crystal  symmetry  case  method  remark  calculated band gap [eV]  measured
Hf2ZrCN2  I4mm  (110) surface, 4.5 Å film  r²SCAN  -  0.00  -
Cs2Pb2Cl5F  Amm2  -  PBE+D3  -  2.48  -
β-Ga2O3(100) surface  C2/m  slab thickness = 6.1 Å  PBE0@PBE  -  4.48  bulk Ga2O3 (β, C2/m): optical gap 4.7 eV (single crystal, (100) face, UV transmission)
Cs2SiF6(110) surface  Fm-3m  slab thickness = 6.3 Å  HSE06@PBE  -  8.40  -
KCdCl3  Pm-3m  -  GGA-PBE  -  1.79  -
Al2B2As3Sb  Cm  -  HSE06  doubtful: the step to a band edge, which was taken from another method's bands, may not hold here  0.00  -
W3MoS4Se4  Pm  -  GW (G0W0 from PBE)  -  1.26  -
rock salt ZrN(001) surface  Fm-3m  slab thickness = 11.5 Å  GGA-PBE  -  0.00  bulk ZrN (Fm-3m): band gap 0 eV (a metal, no gap)
HfTiN2Br2  Pmm2  -  PBE+D3(BJ)  -  1.00  -
YScN2(110) surface  P4/mmm  slab thickness = 11.8 Å  GGA-PBEsol  doubtful: the gap is so narrow that the bands may be crossed or inverted  0.04  -
Bi3Sb3Se4Te5  -  freestanding sheet  LDA  -  0.64  -
beta-ZrSi(010) surface  Cmcm  slab thickness = 19.8 Å  LDA  -  0.00  bulk ZrSi (B27, Pnma): band gap 0 eV (metallic, no gap)
MgNiF4  Cmmm  -  HSE06  -  6.19  -
HgZnSe2(10-10) surface  P63mc  slab thickness = 7.2 Å  r²SCAN+D3(BJ)  -  1.01  -
K2InAl  I-4m2  -  GGA-PBEsol  -  0.00  -
beta-Si3N4  -  -  HSE06@PBE  -  5.86  Si3N4 (c (cubic), Fd-3m): band gap 4.8 eV
In4GaPAs4(010) surface  Imm2  slab thickness = 6.3 Å  GGA-PBE  -  0.18  -
beta-GaS  -  freestanding sheet, 1L  r²SCAN+D4  -  2.87  GaS (beta-GaS, hexagonal layered, P63/mmc): band gap 2.44 eV (few layers, 10.3 nm, spectroscopic imaging ellipsometry)
Cd4Te3Se  P-43m  -  GGA-PBE  -  0.48  -
Ga3AlN3P  Cm  -  HSE06  -  0.98  -
ScInGa2O6  R3  -  HSE06  -  4.51  -
GeO2  P6422  -  HSE06@PBE  -  4.86  GeO2 (rutile, P42/mnm): band gap 4.68 eV
Sc3AlN4  Pm-3m  -  LAK  -  1.02  -
Ag(111) surface  -  slab thickness = 4.7 Å  r²SCAN  -  0.00  bulk Ag (Fm-3m): band gap 0 eV (a metal, no gap)
tetragonal NaTaO3  P4/mbm  -  GW (G0W0 from PBE)  -  3.52  NaTaO3 (perovskite, Pnma): band gap 4.0 eV (approximate)
CsBrF  I4/mmm  -  HSE06@PBE  -  3.81  -
LiI  Fm-3m  -  HSE06@PBE  -  5.28  optical gap 5.94 eV (lowest exciton peak)
InAlPAs(010) surface  Pm  slab thickness = 6.1 Å  PBE0@PBE  -  1.64  -
Ga3PBi2(100) surface  Imm2  slab thickness = 8.5 Å  r²SCAN+SOC  -  0.62  -
perovskite BaZrS3(001) surface  -  slab thickness = 10.5 Å  HSE06  doubtful: a label or description may not fit the structure that was computed  1.84  bulk BaZrS3 (perovskite, Pnma): band gap 1.73 eV (direct, UV-Vis and photoluminescence)
Ni2InSn(110) surface  Fm-3m  slab thickness = 9.0 Å  WC  -  0.00  -
α-MoSi2  I4/mmm  (001) surface, 3.9 Å film  rVV10  -  0.00  -